compound  space group  experimental value  theory  formation energy [eV per atom]
Pt$_7$Te$_6$  R-3m, No. 166  -  r²SCAN+D4  -0.32
Pd$_5$B  P2$_1$/c, No. 14  -  r2SCAN meta-GGA  -0.23
BeCo$_3$Si$_4$  R-3m, No. 166  -  DFT (PBEsol)  -0.54
Na7CN2  P4/mmm  -  r2SCAN meta-GGA  -0.22
Cu2S  P6122  Cu2S (chalcocite, P21/c): formation enthalpy = -80.115 kJ/mol (298.15 K)  HSE06 hybrid DFT  -0.26
TlEr2W2O8(AsO4)  C2/c  -  PBE0  -2.44
Sr2Bi2ZnTi3O12  C2  -  r2SCAN meta-GGA  -2.70
ThW6S8  R-3  -  r2SCAN meta-GGA  -0.86
cubic PdSe$_2$  -  -  rev-vdW-DF2  -0.27
Ni$_3$SiO$_5$  C2/m, No. 12  -  r2SCAN meta-GGA  -1.70
NaFeSe$_2$O$_6$  P-3m1, No. 164  -  r2SCAN meta-GGA  -1.22
AgYTe$_2$  P3m1, No. 156  -  HSE06 hybrid DFT  -1.12
VLi$_2$Te$_2$  R-3m, No. 166  -  HSE06+D3  -1.03
Y$_3$Te$_2$Se$_2$  C2/m, No. 12  -  r²SCAN+rVV10  -1.92
Hg3Ge18O6N20  P-6  -  r2SCAN meta-GGA  -0.43
YbSe$_2$  Pa-3, No. 205  -  r2SCAN meta-GGA  -1.45
Sc$_2$GeAsO$_2$  P2$_1$/m, No. 11  -  r2SCAN meta-GGA  -2.33
MoAlSi  P3112  -  DFT (PBEsol)  -0.45
perovskite FeCaO$_3$  Pnma, No. 62  -  r²SCAN+U  -2.23
Sn$_{29}$Zn$_5$Ba$_4$Cs$_2$  R3, No. 146  -  r²SCAN+rVV10  -0.33
SnMg$_2$N  P6$_3$/mmc, No. 194  -  r2SCAN meta-GGA  -0.57
Cs4Hf2OF12  P1  -  r²SCAN+rVV10  -3.42
W$_2$Ta$_2$O$_{11}$  C2/m, No. 12  -  r²SCAN+U  -2.65
ordered AgGa$_{0.5}$Al$_{0.5}$Se$_2$  I-4, No. 82  -  r2SCAN meta-GGA  -0.64
CrTi2V2O8  P1  -  r²SCAN+U  -2.80
Zr$_3$Ca$_2$O$_8$  C2/m, No. 12  -  r2SCAN meta-GGA  -3.57
PaCsO$_3$  Pm-3m, No. 221  -  HSE06 hybrid DFT  -3.16
SnCsSb  Pnma, No. 62  -  r2SCAN meta-GGA  -0.41
As2Te5  Fdd2  -  r²SCAN+rVV10  0.11
Ti$_2$MnNi$_5$O$_{12}$  R3, No. 146  -  r²SCAN+U  -1.88
V$_2$TiCN$_2$  P6$_3$/mmc, No. 194  -  r2SCAN meta-GGA  -1.20
YGa2  P6/mmm  formation enthalpy = -204 kJ/mol (give or take 0.024, by direct synthesis calorimetry)  r2SCAN meta-GGA  -0.78